Computed values

ReMo3S8 in Imm2, No. 44 by PBE+D3(BJ) → volumetric mass density 5.886 g cm⁻³, ⟨dNN⟩ 2.392 Å, unit-cell edge length a 3.134 Å, lattice constant b 24.11 Å, unit-cell parameter c 5.455 Å, Re-site bond length averaged over the 6 nearest neighbours 2.393 Å
W2MoO9 in P-3m1, No. 164, uniaxial [0001] strain of +1.6% by DFT (PBE) (remark: doubtful: the gap is so narrow that the bands may be inverted) → CBM effective mass 0.21 m_e
As2O5 in Fdd2, -2.4% biaxial strain in the (100) plane by DFT (PBEsol) → atomic volume 15.0 Å3/atom [measured: unstrained As2O5 (P212121): volume 12.07 Å³/atom (diffraction)]
hafnium germanate in I41md, No. 109 by DFT (PBE) (remark: without LO-TO splitting) → ω_max(Γ) 797 cm-1
Ni4AgCuSn2 in R-3m, No. 166, under uniaxial strain of +2.4% in the [1-100] direction, other dimensions fixed by PET-OMat-S (machine-learned potential) → E_strained − E_unstrained 5.196 meV per atom, σ (uniaxial, tension positive) 4.747 GPa
cubic perovskite cesium cadmium chloride by SevenNet-0 (machine-learned potential) → ΔEf -1.56 eV per atom [measured: CsCdCl3 (6-layer polytype, P63/mmc): formation enthalpy -873 kJ/mol (powder, 298.1 K, solution calorimetry)]
HfSnO4 in Cmmm, -1.2% uniaxial strain along [100] by HSE06@PBE → calculated direct band gap 4.264 eV
InGaAl2S6 in Cm, No. 8 by MACE-MPA-0 (machine-learned potential) → wavenumber of the lowest-lying optical phonon at the Brillouin zone centre (negative if imaginary) 53.96 cm-1
YMoPt2 in Amm2 by DFT (PBEsol) (remark: doubtful: the average over energy may be far from the value at the Fermi level itself, and can even change the other way) → DOS within ~0.2 eV of EF 0.704 states/eV per atom, average Fermi velocity 2.687 10⁵ m/s
zinc-blende gallium phosphide in F-43m, No. 216, +0.8% isotropic strain within the (001) plane by MACE-MPA-0 (machine-learned potential) (remark: without LO-TO splitting) → ω_max(Γ) 328 cm-1 [measured: unstrained GaP (zinc blende, F-43m): highest zone-centre phonon 367 cm⁻¹ (Raman spectroscopy)]
In2AlAsSb2 in P3m1 by DFT (LDA) → atomic volume 29.9 Å3/atom
In4PAs2Sb in P3m1 by DFT (PBEsol) → ΔEf -0.13 eV per atom
nickel(II) oxide, freestanding sheet by SevenNet-0 (machine-learned potential) → wavenumber of the lowest-lying optical phonon at the Brillouin zone centre (negative if imaginary) 56.85 cm-1
zinc-blende tin carbide in F-43m, No. 216 by SCAN → atomic volume 16.2 Å3/atom
HfWCN in P3m1 by DFT (PBE) → ΔEf -0.61 eV per atom
Zr6AlSb in C2/m, No. 12 by DFT (PBE) → DOS within ~0.2 eV of EF 1.088 states/eV per atom
H4GaNF4 in I4/mcm by r²SCAN+rVV10 (remark: doubtful: it includes the strain energy of another functional's geometry) → ΔEf -1.77 eV per atom
WZ gallium arsenide by revPBE (remark: doubtful: the gap is so narrow that the bands may be crossed or inverted) → calculated direct band gap 0.024 eV [measured: GaAs (zincblende, F-43m): band gap 1.42 eV (300 K, spectroscopic ellipsometry)]
PtAu3Bi2Sn2 in P3m1, No. 156, under 0.5 GPa pressure by DFT (PBE) → density of states at the Fermi level 0.438 states/eV per atom
fluorite-type cobalt disilicide in Fm-3m, No. 225 by RPBE → atomic volume 13.0 Å3/atom [measured: volume 12.87 Å³/atom (diffraction)]
CoSiH3 in Cmcm, No. 63, under 4 GPa pressure by r²SCAN+rVV10 → atomic volume 7.2 Å3/atom
mercury(I) oxide in Pn-3m, No. 224 by PET-OMat-S (machine-learned potential) (remark: without LO-TO splitting) → ω_max(Γ) 315 cm-1
SnSb2Te4 in I-4m2, No. 119 by MACE-MPA-0 (machine-learned potential) → atomic volume 34.0 Å3/atom [measured: SnSb2Te4 (R-3m): volume 31.94 Å³/atom (diffraction)]
fcc cobalt by DFT (r2SCAN) → stiffness matrix element C12 170.5 GPa, stiffness matrix element C44 165.1 GPa, maximum site-projected spin moment 1.971 μB, Poisson's ratio (Voigt–Reuss–Hill average) 0.280, longitudinal sound velocity vl (polycrystalline) 6.232 km/s, transverse elastic wave velocity in the polycrystal 3.443 km/s [measured: C12 160 GPa (298 K), C44 92 GPa (298 K), Poisson's ratio 0.337 (β (fcc), 298 K); Co (P63/mmc): transverse speed of sound 3.1 km/s (293 K); Co (cubic close-packed (fcc), nanocrystalline, Fm-3m): ordered moment 1.8 μB (film, 21.6 nm, for Co, 300 K, SQUID magnetometry); Co (fcc + hcp): longitudinal speed of sound 5.749 km/s (polycrystal, cast, mixed 33% fcc and 67% hcp)]
MoPdGe in P4/nmm, No. 129 by DFT (PBEsol) → DOS within ~0.2 eV of EF 0.605 states/eV per atom
HfZrGe2O8 in I-4, No. 82 by DFT (PBE) (remark: doubtful) → hole effective mass (harmonic mean over directions) 2.130 m_e
Pt3Pd3Sb2 in I-4m2 by DFT (PBE) (remark: doubtful) → DOS within ~0.2 eV of EF 0.177 states/eV per atom
ZrHfGe2 in Immm by DFT (PBEsol) → DOS within ~0.2 eV of EF 0.408 states/eV per atom, average Fermi velocity 4.929 10⁵ m/s
CdZnO2 in Cm, -1.5% biaxial strain in the (001) plane by MACE-MPA-0 (machine-learned potential) → atomic volume 14.4 Å3/atom
HgCd3S2Se2 in P3m1, No. 156, +2% isotropic strain within the (0001) plane by DFT (r2SCAN) → out-of-plane strain normal to (0001) -1.828 %
PtNi3SiGe3 in Pm, No. 6, -2% isotropic strain within the (001) plane by MACE-MPA-0 (machine-learned potential) → atomic volume 13.9 Å3/atom
IrMn in P4/mmm, No. 123, uniaxial [110] strain of +3% by LAK (remark: doubtful) → total magnetic moment per atom 1.56 μ_B/atom